| crystal | symmetry | functional | remark | bulk modulus K [GPa] | observed |
|---|---|---|---|---|---|
| Cd₂AsBr | #156 | PET-OMat-S (machine-learned potential) | - | 21 | - |
| HfSiC₂ | #160 | r²SCAN | doubtful: the cell is unstable against strain in DFT | 172 | - |
| cubic potassium cadmium trifluoride | - | GGA-PBE | - | 55 | - |
| GaBPSb | #156 | PET-MAD-S 1.6 (machine-learned potential) | - | 89 | - |
| LiAsSe2 | C2/m | GGA-PBEsol | - | 31 | - |
| scandium indium nitride ScInN₂ | #166 | r²SCAN | - | 200 | - |
| HfTaSi2 | P4/mmm | GGA-PBEsol | - | 148 | - |
| YGa2InN4 | P2/m | r²SCAN | - | 188 | - |
| L12 Cu₃Au | #221 | GGA-PBEsol | - | 171 | bulk modulus 152 GPa |
| HfCrN2 | P-6 | PET-OMat-S (machine-learned potential) | not the ground state | 227 | - |
| gallium aluminum arsenide GaAlAs₂ | #156 | MACE-MPA-0+D3(BJ) (machine-learned potential) | - | 82 | - |
| intermetallic Hf₃Cu₄Ga₂ | #189 | PET-OMAD-S (machine-learned potential) | - | 131 | - |
| lanthanum yttrium tantalum oxide LaYTa₂O₈ | #5 | MACE-MPA-0+D3(BJ) (machine-learned potential) | - | 148 | - |
| wurtzite SiGe | #186 | GFN1-xTB (tight binding) | - | 76 | - |
| intermetallic LiIrIn₂ | #225 | GGA-PBEsol | - | 120 | - |
| pyrite-type stannic oxide | #205 | GGA-PBEsol | - | 212 | bulk modulus 252 GPa (powder, multi-anvil X-ray diffraction) |